Computed values

[the RPA on formation and cohesion (on r2SCAN's orbitals)] trigonal Sc2LiS3 in P-3m1: formation energy in the random phase approximation = -2.02 eV per atom, E_coh (RPA) = 4.94 eV per atom
[r²SCAN] tetragonal IrMn3 in I4/mmm, (110) slab: surface energy γ = 2.09 J/m²
[r²SCAN] cubic BiTbSrBaO6 in F-43m: theoretical density = 7.25 g/cm³, E_compound − E_competing phases = 56 meV per atom
[r²SCAN] orthorhombic BiNbO4 (bismuth niobate) in Imm2: electronic part of the relative permittivity at the r²SCAN level = 4.46
[r²SCAN] monoclinic CoSi (cobalt monosilicide) in P2_1/c: theoretical density = 6.86 g/cm³, E_compound − E_competing phases = 22 meV per atom, atomization energy per atom = 5.15 eV per atom, electronic density of states at the Fermi level N(EF) = 0.20 per eV per atom; vs measured: CoSi (P213): density = 6.582 g/cm³ (X-ray)
[the RPA on the volume (on r2SCAN's orbitals)] Cs6Te2S in I4/mmm: V0 (RPA) = 52.95 A^3/atom
[r2SCAN+rVV10] triclinic VBiSiO6 in P-1: net spin moment = 0.00 Bohr magnetons per atom
[r2SCAN+U] tetragonal AlMn4B5O12Te in I-4: formation energy = -2.41 eV per atom
[HSE] tetragonal VK18As5S24 in P-4: volume per atom = 29.0 A^3/atom
[r2SCAN+rVV10] Cu2MgSnS4 in Pm: modulus of elasticity in shear = 29 GPa, Young's modulus of elasticity = 77 GPa
[r²SCAN] monoclinic IrBa3O6 in P2_1/c: bulk elastic modulus = 102 GPa
[r²SCAN] triclinic Na3AgSn2O2H2F10 in P1, (101) slab: surface energy γ = 0.32 J/m²
[r2SCAN+rVV10] monoclinic AlHg3CuO5 in P2_1: theoretical density = 8.89 g/cm³, E_compound − E_competing phases = 29 meV per atom, atomization energy per atom = 3.63 eV per atom
[r²SCAN] Nb3Si in Cmcm, no spin: volume per atom = 17.1 A^3/atom; vs measured: Nb3Si (Pm-3m): volume = 18.79 Å³/atom (diffraction)
[r²SCAN] KBa4B3N6 in Im-3m, (111) surface: surface energy γ = 0.82 J/m²
[G0W0 from r2SCAN] AlClF4 in P21/c: minimum direct G0W0 band gap (r2SCAN starting point) = 7.71 eV, direct QP gap minus fundamental QP gap (G_0W_0 from r2SCAN) = 0.00 eV
[r2SCAN+U] orthorhombic TiEuPrO4 in Pca2_1: volume per atom = 14.4 A^3/atom
[r2SCAN+rVV10] monoclinic VLa2Te4 in C2/m: formation energy = -1.49 eV per atom
[r2SCAN+rVV10] monoclinic Mn3S4 in C2/m: modulus of elasticity in shear = 11 GPa, Young's modulus of elasticity = 30 GPa
[r²SCAN] AgMg2(PO4)2 in P-1: volume per atom = 11.7 A^3/atom
[the relaxation of a second structure type (r2SCAN)] cubic PbBr2 (lead bromide) in Fm-3m: DFT band gap in the rutile structure = 2.95 eV
[r²SCAN] tetragonal Fe3ErN4 in P4/mmm (remark: 4f moments left out): site magnetic moment (max.) = 2.45 μ_B, spontaneous magnetization = 0.00 T, absolute value of the spin polarization at EF = 0.00 %, energy by which FM order is favored over the best competing order = -134 meV per magnetic atom
[r2SCAN+rVV10] monoclinic Y2SbO5 in P2_1/m: net spin moment = 0.00 Bohr magnetons per atom
[r2SCAN+rVV10] monoclinic Bi4OTe3IF3 in Cm: formation energy = -1.15 eV per atom
[GGA-PBEsol] tetragonal Bi15Mn7Ca38N15 in P4/mmm: site magnetic moment (max.) = 3.28 μ_B, spontaneous magnetization = 0.00 T, absolute value of the spin polarization at EF = 0.00 %, energy by which FM order is favored over the best competing order = -197 meV per magnetic atom
[r2SCAN+U] CaMnO3 in Pnma: weak magnetisation μ0M = 30.4 mT
[r²SCAN] orthorhombic FeMnCrC in Pna2_1: bulk elastic modulus = 152 GPa
[r2SCAN+DMFT at 600 K with a fixed double counting, paramagnetic] cubic NiCoMg4 in F-43m, double counting: fixed, bands: r2scan, kelvin: 600: charge gap of the paramagnetic DMFT solution = 0.0 eV, m*/m_band (DMFT) = 1.42, coefficient of the T-linear electronic heat capacity per formula unit in DMFT = 15.5 mJ/(mol K²), largest screened local moment along one axis from paramagnetic DMFT = 0.36 μ_B, largest instantaneous local magnetic moment along one axis from DMFT = 1.37 μ_B
[r2SCAN+rVV10] C26H22O2N6S16 in P-1, (001) surface: surface energy γ = 0.20 J/m²
[derived from r2SCAN and from AFQMC on cohesion (with the RPA's size correction)] tetragonal GaInCu2S4 in I-42m: volumetric cohesive energy from auxiliary-field quantum Monte Carlo = 0.193 eV/Å³
[r2SCAN+rVV10] Rb2Cr2Se2S in C2/m: volume per atom = 26.4 A^3/atom
[r²SCAN] monoclinic RhBF6 in P2_1/c: net spin moment = 0.00 Bohr magnetons per atom